When Ti2CrN3 (I4/mmm) (-1.5% biaxial strain in the (001) plane) is calculated with HSE06, the calculated band gap E_g is 0.00 eV.

We ran PBEsol on Fe4PtMn3 (C2/m) (on the lattice of Fe4PtPd3) and found that its calculated band gap E_g is 0.00 eV.

We ran HISS on Y2ScZn6Al6 (Fmmm) (+1.2% uniaxial strain along [001]) and found that its calculated band gap E_g is 0.00 eV.

When tetragonal perovskite potassium manganese fluoride (I4/mcm) (+1.5% uniaxial strain along [001]) is calculated with PBEsol+DMFT (remark: not the ground state), the calculated band gap E_g is 6.04 eV.

We ran HSE12 on Pb6SiO8 (F-43m) and found that its calculated band gap E_g is 3.48 eV.

When sodalite-type Sr4Al6O12Te is calculated with AM05, the calculated band gap E_g is 2.91 eV.

We ran HSE06+D3(BJ) on C6H2B2Cl2O4 (P-1) (at 2 GPa) and found that its calculated band gap E_g is 4.20 eV.

When NiMoO4 (P2/c) is measured, the band gap is 1.7 eV (polycrystal, 295 K, optical reflectance edge). When wolframite-type nickel molybdate (spins parallel) is calculated with N12-SX, the calculated band gap E_g is 2.23 eV.

When Sc5Pt4Si (P4/mmm) is calculated with HSE06, the calculated band gap E_g is 0.00 eV.

We ran HSE06 on CaCrF6 (R-3m) (on the lattice of SrCrF6) (remark: doubtful: the run may have ended in a false, metastable or unconverged electronic or spin state) and found that its calculated band gap E_g is 0.00 eV.

We ran LDA on Pd7Tl (Fm-3m) (on the lattice of Pd7Al) and found that its calculated band gap E_g is 0.00 eV.

We ran PBEsol+DMFT on CrMnAs2 (Pmn2_1) (-0.5% biaxial strain in the (100) plane) and found that its calculated band gap E_g is 0.00 eV.